DFT results

crystal & space group & case & theory & remark & result & experiment \\
\hline
LiNbO3-type LiTaO₃ & - & +0.8% biaxial strain parallel to (101̄0) & HSE06 & - & calculated E_gap 5.4 eV & unstrained LiTaO3 (R3c): band gap = 4.7 eV \\
ordered Sn₀.₂₅Si₀.₇₅ & P3m1 & at 1 GPa & GFN1-xTB (tight binding) & - & mean atomic volume 24 Å³ per atom & - \\
Ca2ZrFeO6 & Fm-3m & on the lattice of Ba2ZrFeO6 & PBEsol & - & net spin moment 0.2 μ_B/atom & - \\
Ti1 W3 & Ama2 & - & TPSS & doubtful: it includes the strain energy of another functional's geometry & E_form 0.1 eV per atom & - \\
C1 N3 Nb1 Ti3 & Pmm2 & lattice fixed to that of Ti₃VCN₃ & HSE06 & - & N(E) within ~0.2 eV of E_F 0.284 states/eV per atom & - \\
ordered Hf₀.₂₅Zr₀.₇₅TaN & I4mm & - & r2SCAN & - & mean atomic volume 14 Å³ per atom & - \\
ordered Y₂Hf₀.₅Zr₀.₅P₃ & Cmmm & - & HSE06 & - & calculated E_gap 0.0 eV & - \\
As1 Au1 Ba2 & R3̄m & - & HSE06 & - & m_e* 0.30 m_0 & - \\
Au1 Cs1 & Fm3̄m & - & rSCAN & - & calculated direct gap E_g,dir 2.535 eV & - \\
ordered W₀.₅Mo₀.₅S₁.₇₅Se₀.₂₅ & P3m1 & biaxially strained by +1.5% in the (0001) plane, cell otherwise fixed & PET-OMAD-S+D3(BJ) (machine-learned potential) & - & energy difference ΔE with respect to the unstrained lattice 7.116 meV per atom; mean in-plane stress σ_∥ (positive = tensile) 4.404 GPa & - \\
Fe2 Mg1 P1 Si1 & I4mm & - & SevenNet-l3i5 (machine-learned potential) & - & mean atomic volume 14 Å³ per atom & - \\
Co1 Pt1 Zn1 Zr1 & F4̄3m & - & HSE06 & - & calculated E_gap 0.0 eV & - \\
TiFeCoSi & F-43m & - & r2SCAN & - & net spin moment 0.2 μ_B/atom & saturation moment per atom = 0.3108 μB (magnetometry) \\
Pt1 Zr1 & Pmma & - & PBEsol & without LO-TO splitting & highest optical phonon frequency at Γ 198 1/cm & - \\
Ba1 Ga1 Pt1 & P4/nmm & - & optB88-vdW & doubtful: it includes the strain energy of another functional's geometry & E_form -0.7 eV per atom & - \\
Cl1 H1 Hg1 & P1 & - & rVV10 & - & density ρ 5.684 g/cm3; mean nearest-neighbour distance 2.013 Å; unit-cell edge length a 3.910 Å; b-axis length 3.929 Å; unit-cell edge length c 10.37 Å; ⟨d⟩ from the Cl site to its 9 NNs 3.095 Å & - \\
Pd1 Pt1 Sr4 & C2/m & - & r2SCAN & - & calculated E_gap 0.0 eV & - \\
Pd3 Se5 Te1 & R3 & - & r2SCAN+D3(BJ) & - & density ρ 7.569 g/cm3; mean nearest-neighbour distance 2.544 Å; unit-cell edge length a 6.574 Å; unit-cell edge length c 14.80 Å; ⟨d⟩ from the Pd site to its 6 NNs 2.554 Å & - \\
ordered Cs₀.₄Rb₀.₆H & C2/m & - & r2SCAN & without LO-TO splitting & highest optical phonon frequency at Γ 818 1/cm & - \\
Zr5Ru3 & P4/mmm & -1.5% uniaxial strain along [110] & r2SCAN & - & N(E) within ~0.2 eV of E_F 0.646 states/eV per atom; energy difference ΔE with respect to the unstrained lattice 2.044 meV per atom; uniaxial normal stress (compression negative) -2.377 GPa & - \\
La1 Zr3 & Pmm2 & - & LDA (VWN) & - & N(E) within ~0.2 eV of E_F 1.321 states/eV per atom; Fermi velocity averaged over the Fermi surface 2.722 10⁵ m/s & - \\
Y2ZrP3 & I4/mmm & +1% biaxial strain in the (001) plane, other dimensions held & r2SCAN & - & frequency of the lowest Γ-point optical mode (negative values denote imaginary frequencies) 105.8 1/cm & - \\
Al1 As1 Se1 Zn1 & R3m & - & PBEsol & - & mean atomic volume 23 Å³ per atom & - \\
Sc2InN3 & C2/c & - & HSE06 & - & mean atomic volume 12 Å³ per atom & - \\